LiCaTlSn [F-43m]; PBEsol; volume 24 Å3/atom
Nb4VC2N3 [P3m1], neutral C vacancy (next to 3 Nb and 3 V), 40-atom cell, from the pure elements; GAM (remark: doubtful: it includes the strain energy of another functional's geometry); energy of formation 0.6 eV
Rh5CoAl4, (110) film, about 8 Å thick, with Ni for the outermost Al; PBEsol; ⟨dNN⟩ 2.481 Å; geometric thickness (center to center of the outermost atoms) 6.250 Å; substituent–host NN distance in the slab 2.543 Å
Pt3Ti2 [Cmcm], (001) facet, film thickness 6.9 Å; vdW-DF-cx; electron work function 4.2 eV
KN2Ta [I-42d], (110) facet, film thickness 4.1 Å; HSE06; valence band maximum below the vacuum level 4.2 eV
CdS2Te3Zn4 [R3m]; HSE06; calculated band gap 1.3 eV
AlBaSi2Zn [I-4m2], Co on the Si site, 25% Co doping; r2SCAN+rVV10+SOC; mean density of states in a window of roughly ±0.4 eV centred on EF 0.429 states/eV per atom
MgO4SnZn2 [Cm], (010) facet, film thickness 6.7 Å; r2SCAN; electron affinity (EA) 2.2 eV
La2Ni2Sn [P4/mbm], (100) surface, 7.5 Å film; r2SCAN; electron work function 2.5 eV
Fe2Ga2S5 [P6_3/mmc]; LDA (remark: not the ground state; doubtful: it includes the strain energy of another functional's geometry); E_form -0.6 eV/atom
BiO6Pb2Sc [P2_1/c], (010) facet, film thickness 11.7 Å; HISS+SOC; electron affinity (EA) 4.0 eV
Na6OTe2 [P-3m1]; MACE-MPA-0 (machine-learned potential); lowest optical-branch frequency at the BZ center (negative for an imaginary mode) 36.40 cm^-1
Si6Sn [C2/m], neutral Si monovacancy (site 3 of 6), 42-atom supercell, Sn-rich conditions; vdW-DF-cx (remark: doubtful: it includes the strain energy of another functional's geometry); energy of formation 1.6 eV
GeS2 (germanium disulfide) [Fdd2], Sn on the S site (site 1 of 3), on 1 of 24 sublattice sites; HSE06; calculated widest band gap in the vicinity of the Fermi level 2.716 eV; calculated gap between the highest occupied and lowest unoccupied levels 2.716 eV; vs lab value: undoped GeS2 (phase not stated): band gap = 3.4 eV
Cs2UBr6 [Fm-3m], (111) surface, 6.4 Å film; r2SCAN (remark: doubtful: it includes the strain energy of another functional's geometry); E_surf 0.0 J/m2
As8GeSi3Zn4 [C2]; MGGAC; mean density of states in a window of roughly ±0.4 eV centred on EF 0.044 states/eV per atom
B4NbTi2 [Immm], (100) facet, film thickness 7.6 Å; LDA; mean density of states in a window of roughly ±0.2 eV centred on EF 0.505 states/eV per atom
MgPtSc [Pnma], (001) facet, film thickness 8.3 Å; r2SCAN+SOC; mean density of states in a window of roughly ±0.2 eV centred on EF 0.640 states/eV per atom
PbCl2-type europium(II) chloride, (010) facet, film thickness 6.6 Å; PBEsol; ⟨dNN⟩ 2.793 Å; film thickness (nucleus to nucleus) 6.600 Å; shortest interatomic distance 2.712 Å
double perovskite La2O6RhZn, (010) facet, film thickness 5.7 Å; HSE06; net spin moment 0.1 μB/atom
Ge3Sb2Se3Te3 [P1], neutral Te monovacancy (next to 6 Sb), 33-atom supercell; rVV10 (remark: doubtful: the average over energy may be far from the value at the Fermi level itself, and can even change the other way); mean density of states in a window of roughly ±0.4 eV centred on EF 0.226 states/eV per atom
GeRhSc [Pnma], Y on the Sc site, on 1 of 8 sublattice sites; r2SCAN; substitution energy 0.2 eV
Mg4Pd5Cu [P4/mmm], (101) surface, 12.3 Å film; optB88-vdW (remark: doubtful: it includes the strain energy of another functional's geometry); E_surf 1.7 J/m2
Ca3MgPd8 [R3m]; HSE06; mean density of states in a window of roughly ±0.4 eV centred on EF 0.394 states/eV per atom
Ba2Ga3Si [P-6m2], Sb on the Si site, on 1 of 4 sublattice sites; SCAN+rVV10 (remark: doubtful: it includes the strain energy of another functional's geometry); substitution energy -0.6 eV
LiBr (lithium bromide), (11-20) slab, thickness of about 8 Å, with substitution of the outermost Br by F; HSE06; calculated band gap 5.9 eV
Pd6CuAs [C2/m], Zn substituting for Cu, 1 in 4; r2SCAN; lattice parameter a 5.819 Å; unit-cell edge length b 5.820 Å; c 7.465 Å; doped-site bond distance d_avg, averaged over the 12 nearest neighbours 2.697 Å; lattice volume change on a per-atom basis 0.424 %
Cu2Sn3 [P6_3/mmc]; PBEsol; mean density of states in a window of roughly ±0.2 eV centred on EF 0.406 states/eV per atom
GdF3 [Pnma]; N12 (remark: doubtful: it includes the strain energy of another functional's geometry); E_form -4.1 eV/atom; vs lab value: formation enthalpy = -1699 kJ/mol, or -4.402 eV/atom (298.15 K, calorimetry)
P5Sb [P2_1/m], (001) facet, film thickness 10.8 Å; HSE06; valence band maximum below the vacuum level 5.2 eV
ordered Ge0.5Si0.5O2 [Pc], (010) facet, film thickness 7.1 Å; r2SCAN; electron affinity (EA) 4.6 eV
SrCaS2 [I41/amd]; LMBJ; calculated band gap 3.6 eV